First-principles data

## CoNbO<sub>4</sub> (C2/m, no. 12)
r2SCAN results
crystallographic density D<sub>x</sub>: 5.10 g/cm^3
formation energy with respect to competing phases: 38 meV per atom
E<sub>coh</sub>: 5.95 eV per atom

## CaFeAsO<sub>5</sub> (P-1, no. 2)
r²SCAN+U results
total magnetic moment per atom: 0.00 μ_B/atom

## stannic selenide (I4/mcm, no. 140), (2 0 1) face
r²SCAN+rVV10 results
workfunction: 5.07 eV
lab value: SnSe2 (1T (CdI2-type), P-3m1): work function 5.35 eV (film, (001) face, UPS)

## TaWN (P4/nmm)
r2SCAN results
total magnetic moment per atom: 0.00 μ_B/atom